{"formula": "Ca₃AsSb", "sg": "Pmm2", "case": "+2% biaxial strain parallel to (001)", "xc": "LAK", "computed bandgap energy [eV]": 1.24}
{"formula": "NiCoSi₄", "sg": "R-3m", "case": "[11-20] axis strained by +1.5%, remaining dimensions unchanged", "xc": "PBE", "avg. NN distance rNN [Å]": 2.317, "minimum distance from Ni to its nearest neighbors [Å]": 2.349, "longest Ni bond length in the first coordination shell [Å]": 2.375}
{"formula": "AlInScN₃", "sg": "Imm2", "xc": "PBEsol", "average volume per atom [Å³ per atom]": 10.7}
{"formula": "CuAu-ordered Ga₀.₅Al₀.₅N", "xc": "LDA", "remark": "doubtful: it includes the strain energy of another functional's geometry", "relative energy E_rel (reference: Cm structure) [meV per atom]": 8.64}
{"formula": "MnKH₃", "sg": "Pm-3m", "case": "FM", "xc": "PBEsol", "net magnetic moment μ [μB/atom]": 0.80}
{"formula": "Sn₃ZrSe₈", "sg": "P-3m1", "case": "uniaxial strain ε = +3% along [1-100]", "xc": "PBE+D3(BJ)", "average volume per atom [Å³ per atom]": 25.5}
{"formula": "ordered Mg₀.₅Zn₀.₅O", "sg": "P3m1", "case": "-2.25% biaxial strain parallel to (0001)", "xc": "GW (G0W0 from PBEsol)", "computed minimum direct band gap [eV]": 3.626, "experiment": "Mg0.5Zn0.5O (alloy, P63mc): band gap = 4.5 eV (film)"}
{"formula": "InNi₂Sb", "sg": "Fm-3m", "case": "at 8 GPa", "xc": "SCAN", "average volume per atom [Å³ per atom]": 14.8}
{"formula": "LiScF4", "sg": "R-3m", "case": "+3% shear strain between [0001] and [1-100]", "xc": "PBE", "avg. NN distance rNN [Å]": 2.113, "minimum distance from F to its nearest neighbors [Å]": 1.991, "longest F bond length in the first coordination shell [Å]": 2.614}
{"formula": "BiSn", "sg": "Fm-3m", "case": "+1% uniaxial strain along [110]", "xc": "RPBE", "average volume per atom [Å³ per atom]": 33.3}
{"formula": "LiGaO2", "sg": "Pna21", "xc": "MACE-MPA-0 (machine-learned potential)", "ΔEf [eV/atom]": -2.17}
{"formula": "Co₃Cu₃Ni₂", "sg": "P-6m2", "case": "at the lattice parameters of Ni₂Cu₃Al₃", "xc": "PBE", "density of electronic states g(E) within roughly 0.2 eV on either side of the Fermi level [states/eV per atom]": 1.615, "spin polarisation of the electronic states near the Fermi level [%]": -78.07, "largest on-site spin moment [Bohr magnetons]": 1.824}
{"formula": "Ga6TeSe2S3", "case": "sheet, +0.8% uniaxial strain along a shortest lattice vector", "xc": "PBEsol", "remark": "doubtful", "ionization potential [eV]": 6.04}
{"formula": "Rh₃Hf", "sg": "Pm-3m", "xc": "LDA", "average volume per atom [Å³ per atom]": 14.4, "experiment": "volume = 14.96 Å³/atom (diffraction)"}
{"formula": "ScAlN2", "sg": "P3m1", "case": "+0.75% uniaxial strain along [0001]", "xc": "PBEsol", "average volume per atom [Å³ per atom]": 12.3}
{"formula": "Sn₃ZrS₄Se₄", "sg": "P3m1", "case": "-1.2% biaxial strain parallel to (0001)", "xc": "PBE+D3(BJ)", "energy relative to the unstrained structure [meV per atom]": 3.273, "mean in-plane normal stress in the tension-positive convention [GPa]": -1.721}
{"formula": "ordered Ge₀.₂₅Si₀.₇₅O₂", "sg": "C2/m", "case": "+2% biaxial strain parallel to (100)", "xc": "PBE", "ε∞ (isotropic average)": 3.745, "long-wavelength refractive index n∞ averaged over polarisation directions": 1.935}
{"formula": "Ni₂FeCrP₂", "sg": "P-62m", "xc": "PBEsol", "net magnetic moment μ [μB/atom]": 0.53}
{"formula": "ZrSiO₄", "sg": "F-43m", "case": "at 5 GPa", "xc": "PBE", "me* [mₑ]": 0.67}
{"formula": "ordered W₀.₅Mo₀.₅O₃", "sg": "Cmm2", "case": "uniaxial strain ε = +1.5% along [001]", "xc": "HSE06@PBE", "computed minimum direct band gap [eV]": 2.601}
{"formula": "PtGeAs", "sg": "F-43m", "xc": "MACE-MPA-0 (machine-learned potential)", "average volume per atom [Å³ per atom]": 19.0}
{"formula": "Y2Mn2O7", "sg": "Fd-3m", "xc": "PBEsol", "unit cell dimension a [Å]": 9.855, "density ρ [g/cm^3]": 5.548, "avg. NN distance rNN [Å]": 1.967, "minimum distance from Mn to its nearest neighbors [Å]": 1.905, "longest Mn bond length in the first coordination shell [Å]": 1.905, "experiment": "a = 9.912 Å"}
{"formula": "WS2", "sg": "P63/mmc", "case": "+1.2% biaxial strain in the (0001) plane", "xc": "r2SCAN+D3(BJ)-ATM", "lowest zone-center optical phonon frequency (negative if imaginary) [1/cm]": 23.32}
{"formula": "KLi6BiO6", "sg": "R-3m", "case": "+1% uniaxial strain along [1-100]", "xc": "GLLB-SC", "remark": "doubtful", "directionally averaged hole effective mass (harmonic mean) [mₑ]": 1.823}
{"formula": "Ag2Cu3NiSn2", "sg": "Pm", "case": "-1.5% biaxial strain in the (100) plane", "xc": "PBE", "remark": "doubtful", "energy relative to the unstrained structure [meV per atom]": 2.648}
{"formula": "AlNa₃CSe", "sg": "Ima2", "case": "-1% biaxial strain parallel to (001)", "xc": "PBEsol", "me* [mₑ]": 0.17}
{"formula": "ordered W₀.₅Mo₀.₅Te₂", "sg": "P-6m2", "case": "at 1.5 GPa", "xc": "HSE06@PBE", "computed minimum direct band gap [eV]": 1.502}
{"formula": "ordered NiIn₁.₂₅Ga₀.₇₅", "sg": "P-43m", "xc": "r2SCAN", "average volume per atom [Å³ per atom]": 17.8}
{"formula": "AlIn₂As₂Sb", "sg": "P3m1", "case": "at 2 GPa", "xc": "PBEsol", "remark": "without LO-TO splitting", "ω_max(Γ) [1/cm]": 352}
{"formula": "Cd2SeTe", "sg": "P3m1", "xc": "PBEsol", "average volume per atom [Å³ per atom]": 31.8}
{"formula": "ordered Cd₀.₅Hg₀.₅Te", "sg": "P-4m2", "case": "at 4 GPa", "xc": "PBEsol", "remark": "without LO-TO splitting", "ω_max(Γ) [1/cm]": 172}
{"formula": "ScSbSe₂Te", "sg": "R3m", "xc": "LDA", "ΔEf [eV/atom]": -0.86}